First-principles data

TaTi3C2N2 in P-6m2; PBEsol+SOC; calculated bandgap energy: 0.00 eV
Cs4AgI3 in Cmmm, at 4 GPa; r2SCAN; a: 11.56 Å; b-axis lattice constant: 14.22 Å; c-axis length: 4.271 Å; ρ_calc: 4.822 g cm⁻³; mean nearest-neighbour (NN) spacing: 3.530 Å; min. Ag–1NN distance: 3.474 Å
ScIrSi in P-62m; HSE06 (remark: doubtful: it includes the strain energy of another functional's geometry); formation energy from the elements: -1.27 eV/atom
CuInSnTe3Se in P1; PBEsol; cell volume per atom: 30.2 Å³/atom
Pb3SnO6 in R-3, at 3 GPa; HSE06; ΔV/V: -2.356 %
CuNbO3 in C2/m, -3% biaxial strain in the (100) plane; r2SCAN; lowest optical phonon frequency at Γ (imaginary shown as negative): 39.41 cm⁻¹
magnesium germanium arsenide (MgGeAs2) in Pna2_1; PET-OMat-S (machine-learned potential); θD from elastic constants: 283.0 K
Cd2GeTe4 in I-4; vdW-DF3-opt2; orientationally averaged effective hole mass (harmonic average): 0.119 mₑ
Zn2Al in I4/mmm; PBEsol (remark: without LO-TO splitting); highest-frequency Γ mode without LO–TO splitting: 329 cm⁻¹
YCuIn5 in P4/mmm; PBEsol; formation energy from the elements: -0.26 eV/atom
In2Al2P3As in P-4m2, -1.5% uniaxial strain along [110]; GFN1-xTB (tight binding); lowest optical phonon frequency at Γ (imaginary shown as negative): 29.26 cm⁻¹
AgAl4 in R-3m, +1% uniaxial strain along [11-20]; EAM (force field); strain-induced change in total energy: 0.382 meV per atom; uniaxial tensile stress (negative in compression): 0.707 GPa
molybdenum monocarbide (MoC) in Cmcm, at 4 GPa; PET-OMAD-S (machine-learned potential) (remark: without LO-TO splitting); highest-frequency Γ mode without LO–TO splitting: 571 cm⁻¹
KTlIn2Cl4 in P2/m; PBEsol (remark: doubtful); me*: 0.35 mₑ
BiInS3 in R-3; DD-r²SCANH; calculated bandgap energy: 2.00 eV [measured: BiInS3 (Pnma): band gap 1.3 eV (film, 500 nm, optical absorption)]
LuScIn4S8 in C2/m; r2SCAN; mean Sc–neighbor distance (6 nearest neighbors): 2.620 Å; mean Lu–neighbor distance (6 nearest neighbors): 2.680 Å
NbTa2VC2 in Pm; PBEsol (remark: without LO-TO splitting); highest-frequency Γ mode without LO–TO splitting: 711 cm⁻¹
ZrTiCu in P4/nmm; r²SCAN-L; D(E) averaged from about 0.2 eV below to about 0.2 eV above EF: 0.684 states/eV per atom
ordered MgHf0.5Zr0.5Au2 in P4/mmm; r2SCAN; formation energy from the elements: -0.62 eV/atom
NaYRuH6 in F-43m, -2.4% biaxial strain in the (111) plane; PBEsol; ε(0): 11.7
BaAg2Zn in R-3m; HSE06; cell volume per atom: 27.3 Å³/atom
BaY3Pd in Pm-3m; AM05; formation energy from the elements: -0.19 eV/atom
Si3GeSn2 in I-4m2, +2% biaxial strain in the (001) plane; PET-OMat-S (machine-learned potential); cell volume per atom: 26.5 Å³/atom
Rh10NiPt in I4/mmm; rVV10 (remark: doubtful: it includes the strain energy of another functional's geometry); formation energy from the elements: 0.03 eV/atom
Be3Hg3S4Se2 in P3m1; r²SCAN+D3(BJ); calculated bandgap energy: 0.00 eV
LiSrP in P-6m2, +1.2% biaxial strain in the (11-20) plane; AM05; lowest optical phonon frequency at Γ (imaginary shown as negative): 120.0 cm⁻¹
potassium antimonide (K3Sb) in P6_3/mmc; GW (G₀W₀@PBE); calculated bandgap energy: 0.83 eV [measured: band gap 1.1 eV (hexagonal, n-type photocathode)]
NiIn2 in Fm-3m, +2% biaxial strain in the (001) plane, other dimensions held; r2SCAN; mean nearest-neighbour (NN) spacing: 2.705 Å; min. Ni–1NN distance: 2.705 Å; distance from Ni to its farthest first-shell neighbor: 2.705 Å
Zn2BC2 in I4/mmm; PBEsol; formation energy from the elements: 0.73 eV/atom
HfZrBi in I4/mmm; WC; D(E) averaged from about 0.2 eV below to about 0.2 eV above EF: 0.803 states/eV per atom
4H-SiC in P63mc, -1.2% biaxial strain in the (0001) plane; GFN1-xTB (tight binding); calculated bandgap energy: 2.35 eV [measured: unstrained SiC (4H, P63mc): band gap 3.26 eV (below 5 K)]
Hf2Ta3VC6 in P-3m1; PBEsol; cell volume per atom: 11.0 Å³/atom